Computed values

Within PBE+D3(BJ), Pt3V2SSe9 (#156) is found to have a calculated bandgap energy of 0.00 eV.
Within DFT (LDA), Zn2As3I (#15) is found to have a calculated bandgap energy of 0.82 eV.
A freestanding sheet of SnZrS4 (on the lattice of TiSnS4) was studied in DFT-PBE, where its calculated bandgap energy equals 0.00 eV.
Within GW (G0W0 from PBEsol), 3C-SiC (F-43m) (+1.5% uniaxial strain along [110], other dimensions held) is found to have a calculated bandgap energy of 2.15 eV. Experimentally, unstrained SiC (3C, F-43m) has a band gap of 2.3 eV (indirect).
brannerite-type ZnV2O6 (C2/m) (at 8 GPa) was studied in DFT-r2SCAN, where its calculated bandgap energy equals 2.30 eV. Experiment gives ZnV2O6 (C2/m) at ambient pressure a band gap of 2.09 eV (powder, diffuse reflectance).
Sr2HfZrO6 (P4/m) (on the lattice of Sr2HfTiO6) was studied in r²SCANh, where its calculated bandgap energy equals 4.98 eV.
Within AM05, a sheet of HfTiSe2Te2 (on the lattice of HfZrSe2Te2) is found to have a calculated bandgap energy of 0.00 eV.
Within HSE03, SnO2 (#154) is found to have a calculated bandgap energy of 3.15 eV. As measured, SnO2 (rutile, P42/mnm) has a band gap of 3.8 eV (powder, UV-vis-NIR diffuse reflectance).
InGaAl2P4 (P-4m2) was studied in HSE06@PBE, where its calculated bandgap energy equals 2.28 eV.
Ti2ZnCdO6 (#146) (+1% biaxial strain in the (0001) plane, other dimensions held) was studied in DFT-PBEsol, where its calculated bandgap energy equals 3.05 eV.
Within HSE03, Al3NPAs (#156) (+1.5% uniaxial strain along [0001]) is found to have a calculated bandgap energy of 0.00 eV.
Within PBE0, cubic ZrO2 (at 9 GPa) is found to have a calculated bandgap energy of 5.86 eV. Experiment gives ZrO2 (cubic fluorite, Fm-3m) at ambient pressure a band gap of 5.8 eV (indirect).
NaSbN2 (R-3m) was studied in GW (G0W0 from PBE), where its calculated bandgap energy equals 2.63 eV.
BiSeBr (#62) (on the lattice of BiSBr) was studied in HSE06@PBE, where its calculated bandgap energy equals 1.94 eV. In experiments on unstrained BiSeBr (Pnma), the optical gap is 1.54 eV (light polarised E perpendicular to c).
Within r²SCAN+D3(BJ), Sb2O3 (#164) is found to have a calculated bandgap energy of 0.64 eV. When Sb2O3 (phase not stated) is measured, the band gap is 4.2 eV.
Within LAK, FeCrB8 (#10) (-1.2% biaxial strain in the (001) plane) is found to have a calculated bandgap energy of 0.00 eV.
ordered Si1.5Ge0.5C (#8) was studied in GFN1-xTB (tight binding), where its calculated bandgap energy equals 0.00 eV.
Ge3SiO8 (R-3) was studied in PBE0@PBE, where its calculated bandgap energy equals 4.04 eV.
Hf3SSe5 (#146) was studied in SCAN, where its calculated bandgap energy equals 0.87 eV.
Within DFT-PBEsol, ZnCd2MgO4 (#156) (remark: doubtful: the gap is so narrow that the bands may be crossed or inverted) is found to have a calculated bandgap energy of 0.08 eV.
Within DFT-r2SCAN, Al2Ga3InN6 (#156) is found to have a calculated bandgap energy of 1.52 eV.
TaTi (#65) (-1% biaxial strain in the (010) plane) was studied in DFT (LDA), where its calculated bandgap energy equals 0.00 eV.
Within DFT-r2SCAN, InY3N4 (#15) is found to have a calculated bandgap energy of 1.61 eV.
Within DFT-PBEsol, WTiO5 (#26) is found to have a calculated bandgap energy of 2.29 eV.
Within DFT (LDA), ScGe2SbTe5 (#156) (+3% shear strain between [1-100] and [0001]) is found to have a calculated bandgap energy of 0.41 eV.
Sn2CuAu (#187) (-1.6% biaxial strain in the (0001) plane) was studied in DFT-PBE, where its calculated bandgap energy equals 0.00 eV.
Ge2Bi2Te5 (#160) was studied in AM05, where its calculated bandgap energy equals 0.21 eV.
Within DFT-HSE06, NaLiV2O4 (P-3m1) is found to have a calculated bandgap energy of 1.35 eV.
Within DFT-r2SCAN, In2Ag (#160) is found to have a calculated bandgap energy of 0.00 eV. Measurements on In2Ag (C16, I4/mcm) find a band gap of 0 eV (a metal, no gap).
Within HSEsol, vacancy-ordered double perovskite Cs2SnCl6 (Fm-3m) is found to have a calculated bandgap energy of 3.99 eV. Measurements on it find a band gap of 3.9 eV (vacancy-ordered double perovskite).
4H-ZnS (-1.5% biaxial strain in the (0001) plane) was studied in DFT-PBEsol, where its calculated bandgap energy equals 2.06 eV. In experiments on unstrained ZnS (4H, P63mc), the band gap is 3.85 eV.
Within DFT-PBEsol, B2 NiAl (Pm-3m) (-0.75% biaxial strain in the (001) plane) is found to have a calculated bandgap energy of 0.00 eV. As measured, unstrained NiAl (CsCl structure, Pm-3m) has a band gap of 0 eV (metallic, no gap).